Q: What does PET-MAD-S 1.6 (machine-learned potential) give for InAuN2 in R-3m?
A: The lowest optical phonon at the zone centre (negative if imaginary) is -309.9 cm⁻¹.

Q: What does SevenNet-0 (machine-learned potential) give for orthorhombic Zr2ScKO6 in Pmm2?
A: The shear modulus (Hill average) is 23.22 GPa and the Young's modulus (Hill average) is 64.89 GPa.

Task: estimate the PBEsol result for tetragonal CsNaClI in P4/mmm (remark: doubtful).
Answer: hole mass (harmonic mean over directions) 1.035 m_e

Task: estimate the r2SCAN result for rhombohedral GaP in R-3m (biaxially strained by +1.5% in the (0001) plane, cell otherwise fixed).
Answer: calculated smallest direct gap 1.393 eV
As measured, unstrained GaP (F-43m) has a smallest direct gap of 2.78 eV (298 K, at zone centre).

Task: estimate the WC result for a freestanding sheet of MgCl2.
Answer: mean in-plane Young's modulus of the sheet 37.07 N/m

Q: What does r2SCAN give for orthorhombic Ru3WO8 in Pmmm?
A: The lattice constant a is 3.070 Å, the lattice constant b is 6.442 Å, the lattice constant c is 6.506 Å, the density is 7.938 g/cm³, the mean distance to the nearest neighbour is 1.954 Å and the shortest distance from Ru to its first shell of neighbours is 1.960 Å.

Q: What does EAM (force field) give for B2 AlCo ((001) biaxial strain, ε = +2%)?
A: The volume is 13.2 Å³/atom.

Q: What does r2SCAN give for cubic MnTe2 in Pa-3?
A: The density of states within about 0.4 eV of the Fermi level is 0.446 states/eV per atom, the spin polarisation near the Fermi level is 15.45 % and the largest spin moment on one atom is 3.615 μB.
In experiments on it, the ordered moment is 4.28 μB (for Mn, at 4 K).